| crystal | space group | system | theory | remark | result | observed |
|---|---|---|---|---|---|---|
| In3PAs2 | Imm2, orthorhombic | +0.8% biaxial strain in the (001) plane | HSE06 hybrid DFT | - | computed smallest direct gap 0.600 eV | unstrained In3PAs2 (alloy, F-43m): band gap = 0.7 eV (0 K, transmission edge and photoluminescence) |
| Ir3RuO8 | Immm, orthorhombic | - | SevenNet-l3i5 (machine-learned potential) | - | volume 11 Å³ per atom | - |
| bismuth telluride | C2/m, monoclinic | at 2 GPa | rev-vdW-DF2 | - | volume 32 Å³ per atom | Bi2Te3 (R-3m) at ambient pressure: volume = 33.87 Å³/atom (diffraction) |
| CoNbZrSi2 | I-4m2, tetragonal | - | rSCAN | doubtful: it includes the strain energy of another functional's geometry | formation energy -0.5 eV per atom | - |
| Al3Cu3Ru4 | Cm, monoclinic | - | PET-OMat-S (machine-learned potential) | - | bulk modulus 173 GPa | - |
| Ni2CoTi2Si4 | P-3m1, trigonal | - | HSE06 hybrid DFT | - | volume 14 Å³ per atom | - |
| Pt2Mo | Immm, orthorhombic | -2% biaxial strain in the (010) plane | HSE06 hybrid DFT | - | volume 15 Å³ per atom | unstrained Pt2Mo (Immm): volume = 14.77 Å³/atom (diffraction) |
| Al3Cd4CuBa2 | P-4m2, tetragonal | - | WC | - | computed band gap 0.0 eV | - |
| Mo3NbSe6Te2 | P3m1, trigonal | - | v2-sregTM | doubtful: the average over energy may be far from the value at the Fermi level itself, and can even change the other way | density of states within about 0.4 eV of the Fermi level 0.262 states/eV per atom | - |
| Ni3Pd2Co2 | Imm2, orthorhombic | - | DFT (PBEsol) | - | volume 12 Å³ per atom | - |
| Cr6SnP | Pm-3 | - | DFT (PBEsol) | - | formation energy -0.1 eV per atom | - |
| Ga7P4As3 | R3m, rhombohedral | on the lattice of In7P4As3 | PBE0-1/3 | - | computed band gap 1.0 eV | - |
| ZnSr2O3 | P-3m1, trigonal | - | sX-LDA | doubtful | hole mass (harmonic mean over directions) 1.067 m_e | - |
| MoY6O12 | R-3, rhombohedral | - | DFT (PBEsol) | - | formation energy -3.4 eV per atom | - |
| Co7Ni | I4/mmm | on the lattice of Co7Ir | r2SCAN meta-GGA | - | density of states within about 0.2 eV of the Fermi level 0.923 states/eV per atom; spin polarisation near the Fermi level -69.78 %; largest spin moment on one atom 2.045 μB | - |
| In4NAs3 | P3m1 | on the lattice of In4NP3 | HSE06 hybrid DFT | - | density of states within about 0.2 eV of the Fermi level 0.043 states/eV per atom | - |
| In7Ir2Ca | I4/mmm, tetragonal | - | HSE12s | - | volume 23 Å³ per atom | - |
| Cu2Mg2Ba3As4 | P-3m1, trigonal | - | PET-OMAD-S (machine-learned potential) | - | volume 25 Å³ per atom | - |
| NiPdBa2Sb2 | P-6m2, hexagonal | +2.4% biaxial strain in the (0001) plane | HISS | doubtful | volume 30 Å³ per atom | - |
| AuYSrS3 | P2_1/m, monoclinic | - | DFT (PBEsol) | - | formation energy -1.6 eV per atom | - |
| Ag2CsPS4 | I-42m, tetragonal | - | r2SCAN+D3(BJ) | - | volume 24 Å³ per atom | - |
| Ni3Ta | P6_3/mmc, hexagonal | - | DFT (PBEsol) | - | computed band gap 0.0 eV | - |
| HfSe2I2 | P-1, triclinic | - | GLLB-SC | - | computed smallest direct gap 2.224 eV | - |
| CsCl-type InPd | - | +1.2% biaxial strain in the (110) plane | optB86b-vdW | - | density of states within about 0.2 eV of the Fermi level 0.380 states/eV per atom; mean Fermi velocity 9.324 10⁵ m/s; energy relative to the unstrained cell 2.041 meV/atom; mean in-plane stress, positive in tension 1.742 GPa | - |